{"formula": "NaPCO", "sg": "R3m", "xc": "SevenNet-l3i5 (machine-learned potential)", "min. optical phonon freq. at Γ (imag. as negative) [cm⁻¹]": -78.27}
{"formula": "rock-salt BaS", "sg": "Fm-3m", "case": "-2.4% biaxial strain in the (110) plane, other dimensions held", "lab value": "unstrained BaS (Fm-3m): band gap 3.78 eV", "xc": "HSE06", "theoretical band gap [eV]": 2.96}
{"formula": "OsAl2", "sg": "I4/mmm", "case": "+1% biaxial strain in the (110) plane", "xc": "GW (G0W0@PBEsol)", "theoretical band gap [eV]": 0.85}
{"formula": "ilmenite-type MgTiO3", "lab value": "formation enthalpy -1572 kJ/mol (powder, 298 K, quoted from thermochemical tables)", "xc": "PBE", "E_form [eV/atom]": -2.96}
{"formula": "LaMgBN", "sg": "P4/nmm", "xc": "PET-OMat-S (machine-learned potential)", "E_form [eV/atom]": -0.71}
{"formula": "hexagonal close-packed Os", "case": "at 3 GPa", "xc": "PBE", "in-plane ρ_0 × λ (⊥ c) [10⁻¹⁶ Ω m²]": 6.446, "c-axis resistivity scaling figure of merit (ρ_0λ) [10⁻¹⁶ Ω m²]": 4.360}
{"formula": "TiTaRuAl", "sg": "P4mm", "xc": "PBEsol", "θ_D from elastic constants [K]": 350.4}
{"formula": "half-Heusler TiNiSi", "case": "+2.4% [001] uniaxial strain, lateral dimensions fixed", "xc": "HSE06", "theoretical lowest direct bandgap [eV]": 1.707}
{"formula": "Cu2AgSn", "sg": "P-6m2", "xc": "PET-OMat-S (machine-learned potential)", "bulk modulus B [GPa]": 81}
{"formula": "HfMoN2", "sg": "P-6m2", "xc": "PBE", "remark": "doubtful: it includes the strain energy of another functional's geometry", "E_form [eV/atom]": -0.81}
{"formula": "CoAl5", "sg": "P2/m", "xc": "PBEsol", "resistivity ρ at 300 K [μΩ-cm]": 11.6}
{"formula": "PbSnSe2", "sg": "R-3m", "xc": "PET-OMAD-S (machine-learned potential)", "volume per atom [Å³ per atom]": 27.4}
{"formula": "Al3AsSb2", "sg": "P3m1", "xc": "LAK", "conduction-band effective mass [m_e]": 0.14}
{"formula": "ordered Hf0.5Zr0.5C", "sg": "R-3m", "xc": "PBEsol", "c-axis resistivity scaling figure of merit (ρ_0λ) [10⁻¹⁶ Ω m²]": 30.12}
{"formula": "GaAl2P2Sb", "sg": "I-4m2", "xc": "PBEsol", "elastic constant C33 [GPa]": 110.1, "elastic constant C44 [GPa]": 47.99, "ν_H": 0.270, "H_V (empirical estimate) [GPa]": 5.928, "polycrystalline P-wave velocity [km/s]": 5.807, "S-wave velocity of the polycrystalline material [km/s]": 3.261}
{"formula": "2H-LiNbS2", "sg": "P6_3/mmc", "case": "-1.5% [0001] uniaxial strain, lateral dimensions fixed", "xc": "HSE06", "theoretical band gap [eV]": 1.14}
{"formula": "In3BP4", "sg": "P-43m", "xc": "GFN1-xTB (tight binding)", "arithmetic mean of the Voigt and Reuss shear moduli [GPa]": 27.89, "polycrystalline Young's modulus (Hill) [GPa]": 74.85, "highest Γ-point phonon frequency of the simulation cell [cm⁻¹]": 484.2, "InP–BP mixing energy (F-43m endmembers as reference) [meV atom⁻¹]": 215.0, "ν_H": 0.342, "H_V (empirical estimate) [GPa]": 4.211}
{"formula": "InAl2P2As", "sg": "I-4m2", "xc": "PBE", "direction-averaged hole mass m_h (harmonic mean) [m_e]": 0.237}
{"formula": "In2AlSb2As", "sg": "I-4m2", "xc": "PBEsol", "density [g/cm3]": 5.193, "mean distance to the closest neighbouring atom [Å]": 2.669, "cell parameter a [Å]": 4.428, "c-axis lattice parameter [Å]": 18.75, "Sb-site bond length averaged over the 4 nearest neighbours [Å]": 2.736}
{"formula": "CdTl2Te4", "sg": "I-4", "xc": "PET-OMAD-S (machine-learned potential)", "remark": "without LO-TO splitting", "top zone-centre optical mode [cm⁻¹]": 153}
{"formula": "Al2PN", "sg": "P-4m2", "xc": "PBEsol", "volume per atom [Å³ per atom]": 14.8}
{"formula": "LiF", "sg": "Fm-3m", "lab value": "band gap 13.6 eV (direct)", "xc": "PBEsol0", "theoretical band gap [eV]": 12.11}
{"formula": "ordered Cs0.75K0.25F", "sg": "Pm-3m", "xc": "PBE+D3(BJ)", "volume per atom [Å³ per atom]": 26.4}
{"formula": "zinc-blende BP", "sg": "F-43m", "case": "-4.5% biaxial strain in the (111) plane", "lab value": "unstrained BP (F-43m): volume 11.77 Å³/atom (diffraction)", "xc": "PBEsol", "volume per atom [Å³ per atom]": 10.7}
{"formula": "hcp Hf", "sg": "P6_3/mmc", "lab value": "C13 66.1 GPa (single crystal, 298 K), C33 196.9 GPa (single crystal, 298 K), C44 55.7 GPa (hexagonal, single crystal, 293 K), Poisson's ratio 0.3 (97.0 wt% Hf, 2.8 wt% Zr), longitudinal speed of sound 3.671 km/s, transverse speed of sound 2000 m/s (hcp)", "xc": "PBEsol", "elastic constant C13 [GPa]": 73.97, "elastic constant C33 [GPa]": 208.6, "elastic constant C44 [GPa]": 51.93, "ν_H": 0.290, "polycrystalline P-wave velocity [km/s]": 3.716, "S-wave velocity of the polycrystalline material [km/s]": 2.020}
{"formula": "HfNbTiN3", "sg": "I4mm", "xc": "LDA", "near-Fermi-level density of states (DOS, window half-width ≈ 0.2 eV) [states/eV per atom]": 0.335}
{"formula": "Sc3RhAu2", "sg": "P-3m1", "xc": "PBEsol", "volume per atom [Å³ per atom]": 18.1}
{"formula": "Sr2ZnN2", "sg": "I4/mmm", "case": "+2.25% biaxial (001) strain at constant perpendicular cell length", "xc": "PBEsol", "conduction-band effective mass [m_e]": 0.31}
{"formula": "3R-WSe2", "lab value": "WSe2 (P63/mmc): volume 20.26 Å³/atom (diffraction)", "xc": "r²SCAN+rVV10", "volume per atom [Å³ per atom]": 20.7}
{"formula": "SrGaSiH", "sg": "P3m1", "xc": "PW91", "direction-averaged hole mass m_h (harmonic mean) [m_e]": 0.403}
{"formula": "IrRhAl2", "sg": "P3m1", "xc": "r²SCAN", "volume per atom [Å³ per atom]": 14.4}
{"formula": "GePbC2", "sg": "P-4m2", "xc": "LDA", "θ_D from elastic constants [K]": 485.2}